{"compound": "Sr7Fe2O10", "space_group": "No. 166", "method": "r2SCAN+U", "E_form [eV atom⁻¹]": -2.67}
{"compound": "NaCd4As3", "space_group": "P-3m1", "method": "r2SCAN", "rigidity modulus [GPa]": 19, "Young's modulus E [GPa]": 50}
{"compound": "MnSc2O4", "space_group": "No. 227", "system": "double counting: following, kelvin: 600", "method": "PBEsol+DMFT at 600 K", "magnetic-ion PDOS normalized to the total DOS at the poorer DMFT gap edge (0 when the gap is absent or determined by a wide band) [%]": 0.0, "DMFT average long-lived local moment per Mn atom [μ_B]": 4.8}
{"compound": "K3Nb3O6(BO3)2", "space_group": "No. 157", "method": "r2SCAN", "density ρ [g cm⁻³]": 3.82, "energy above the convex hull of competing phases [meV/atom]": -12, "energy of cohesion [eV atom⁻¹]": 6.16}
{"compound": "Hf2TiN4", "space_group": "Imma", "method": "an optimally tuned hybrid (PBE-based, with a spin-orbit correction)", "calculated difference between the minimum direct gap and the fundamental gap with the optimally tuned hybrid functional [eV]": 0.18}
{"compound": "CeRhZn", "space_group": "No. 62", "system": "without spin polarization", "method": "r2SCAN", "E_form [eV atom⁻¹]": -0.69}
{"compound": "CdPdF4", "space_group": "No. 14", "method": "PBEsol", "energy width W of the d bands nearest the Fermi level [eV]": 1.07, "largest hopping integral in the frontier d bands [eV]": 0.187, "spread in frontier d-orbital energies εd [eV]": 0.01}
{"compound": "Li2Hg2S3", "space_group": "No. 42", "method": "r2SCAN", "density ρ [g cm⁻³]": 5.09, "energy of cohesion [eV atom⁻¹]": 2.60}
{"compound": "NaInTe2", "space_group": "No. 166", "method": "r2SCAN+rVV10", "net magnetic moment μ [μ_B/atom]": 0.00}
{"compound": "InAs", "space_group": "No. 122", "measured": "InAs (F-43m): volume 27.79 Å³/atom (diffraction)", "method": "PBE", "volume [Å3/atom]": 24.6}
{"compound": "Ba2FeTiO6", "space_group": "No. 166", "method": "r2SCAN+U", "volume [Å3/atom]": 13.4}
{"compound": "BaSr2V2O8", "space_group": "R-3m", "method": "PBE", "volume [Å3/atom]": 15.0}
{"compound": "Li2HfI6", "space_group": "P-31m", "method": "r2SCAN+rVV10", "E_form [eV atom⁻¹]": -1.14}
{"compound": "ZrMnFePt5", "space_group": "No. 123", "method": "r2SCAN", "volume [Å3/atom]": 15.3}
{"compound": "ZrZnGe", "space_group": "No. 129", "system": "without spin polarization", "method": "r2SCAN", "bulk modulus B [GPa]": 121}
{"compound": "NiMn2F6", "space_group": "No. 10", "method": "r2SCAN+U", "volume [Å3/atom]": 13.0}
{"compound": "double perovskite Ba2ScTaO6", "method": "r2SCAN, from the elastic constants", "polycrystalline longitudinal sound velocity [km s⁻¹]": 6.51, "S-wave velocity VS of the polycrystalline aggregate [km s⁻¹]": 3.81, "Debye temperature (TD) derived from the elastic tensor [K]": 522}
{"compound": "AgHgVO4", "space_group": "No. 63", "method": "r2SCAN", "density ρ [g cm⁻³]": 6.87, "energy above the convex hull of competing phases [meV/atom]": 8, "energy of cohesion [eV atom⁻¹]": 4.20}
{"compound": "Gd2Re2I", "space_group": "No. 194", "method": "r2SCAN+rVV10", "calculated bandgap [eV]": 0.00}
{"compound": "KWF7", "space_group": "No. 146", "method": "r2SCAN", "volume [Å3/atom]": 14.0}
{"compound": "UCuPN", "space_group": "P4/nmm", "method": "r2SCAN", "net magnetic moment μ [μ_B/atom]": 0.27}
{"compound": "AgIn5Te8", "space_group": "No. 111", "measured": "AgIn5Te8 (alloy, I-42m): band gap 0.99 eV (UV-vis absorption)", "method": "HSE06", "calculated direct band gap [eV]": 1.10}
{"compound": "MgReC2", "space_group": "No. 194", "method": "r2SCAN", "C p partial density of states at the Fermi level [per eV per atom of any kind]": 0.345}
{"compound": "LiH2PO4", "space_group": "No. 21", "measured": "LiH2PO4 (Pna21): volume 10.29 Å³/atom (diffraction)", "method": "r2SCAN+D4", "volume [Å3/atom]": 9.4}
{"compound": "SrRhAl4Si2", "space_group": "No. 123", "system": "without spin polarization", "method": "r2SCAN", "calculated bandgap [eV]": 0.00}
{"compound": "double perovskite LiBa2ReO6", "space_group": "Fm-3m", "system": "no spin", "method": "r2SCAN", "density ρ [g cm⁻³]": 6.99, "energy of cohesion [eV atom⁻¹]": 5.62}
{"compound": "LaRhGe3", "space_group": "No. 107", "method": "PBEsol, at 300 K with vibrations", "PBEsol volume at room temperature including vibrational effects [Å3/atom]": 19.59}
{"compound": "Li3As", "space_group": "No. 194", "method": "evGW0", "calculated bandgap [eV]": 1.71}
{"compound": "HeLiBr", "space_group": "No. 186", "method": "HSE06", "calculated bandgap [eV]": 7.48}
{"compound": "Ba4CdZnP4", "space_group": "P21", "method": "DD-RSH-CAM with spin-orbit coupling", "calculated smallest vertical gap relative to the band gap Eg, both from DD-RSH-CAM [eV]": 0.00}
{"compound": "NaBaInP2", "space_group": "No. 119", "method": "HSEsol", "E_form [eV atom⁻¹]": -0.66}
{"compound": "Mn9O8Cl2", "space_group": "No. 166", "method": "r2SCAN", "remark": "the magnetic order is undecided", "net magnetic moment μ [μ_B/atom]": 0.26}